First-principles data

cubic NiLaO3 by r2SCAN+U -> K0 192 GPa [observed: NiLaO3 (R-3c): bulk modulus = 188 GPa (powder, room-temperature measurement)]
C18H16N6 (space group P21/c) by r2SCAN+rVV10 -> energy above the convex hull 214 meV atom⁻¹, energy of cohesion 5.11 eV/atom, ρ_calc 1.40 g/cm^3
RuTiC (space group P-62m, hexagonal) by r2SCAN -> zz component of the Ti electric-field-gradient tensor in its principal axis system -1.74 ×10²¹ V/m², Ti quadrupolar asymmetry parameter ηQ 0.62, abs(CQ) for Ti 10.4 MHz, highest ν_NQR(Ti) 2.13 MHz, zz component of the Ru electric-field-gradient tensor in its principal axis system 3.37 ×10²¹ V/m², Ru quadrupolar asymmetry parameter ηQ 0.05
Er2SiO4Se (space group Pbcm, orthorhombic) by r2SCAN -> energy separation between the two highest valence bands 0.00 eV
CaPd2GaSi (space group P4/nmm) by r2SCAN -> hyperbolic window width 0.00 eV, mean imaginary part of the interband dielectric function from 800 to 2500 nm 36
NaBrF6 (space group R-3, rhombohedral) by r2SCAN -> ΔHf -1.50 eV/atom
Ca4H5Si3B5O20 (space group P1, triclinic) by r2SCAN -> dNN(H–O) 0.97 Å, dNN(B–O) 1.45 Å, dNN(Si–O) 1.57 Å, dNN(Ca–O) 2.24 Å
Pd3CrTi4 (space group P4/mmm, tetragonal) by r2SCAN -> spontaneous magnetization 0.28 T, spin polarization at the Fermi level 5 %
CuBaKH4 (space group P2_1/m, monoclinic) by r2SCAN -> average volume per atom 18.4 A^3/atom
NiC8H12S4 (space group P-1) by r2SCAN+rVV10 -> mean Bader basin volume V_Bader of Ni 13.5 Å³, mean Bader basin volume V_Bader of C 10.0 Å³, mean Bader basin volume V_Bader of H 6.3 Å³, mean Bader basin volume V_Bader of S 25.5 Å³
ordered Mg0.5Hg0.5I (space group R-3m, rhombohedral) by r2SCAN+rVV10 -> effective mass of electrons 0.42 m₀
SnPd4Sb3 (space group Imm2, orthorhombic) by r2SCAN -> intensity reflection coefficient at 450 nm 55 %, intensity reflection coefficient at 550 nm 69 %, intensity reflection coefficient at 633 nm 71 %, intensity reflection coefficient at 650 nm 70 %
hP6-WB2 by r2SCAN -> K0 323 GPa
Ni5Y2Si4 (space group Fmmm, orthorhombic) by r2SCAN -> plasma energy 3.70 eV, r.m.s. Fermi speed 3.54 ×10⁵ m/s, λ × ρ0 13.1 ×10⁻¹⁶ Ω m², minimum plasma energy ħω_p 3.40 eV, largest intraband plasma frequency 4.03 eV, best-axis ρλ 10.2 ×10⁻¹⁶ Ω m²
GaRb3F6 (space group P2_1/c, monoclinic) by r2SCAN + SOC -> r2SCAN-calculated gap including spin-orbit effects 6.89 eV
Cs2Se (space group Pnma) by r2SCAN+rVV10 -> hole effective mass along the b axis 1.8 m₀, mh* (∥ c) 2.0 m₀, effective hole mass parallel to a 4.2 m₀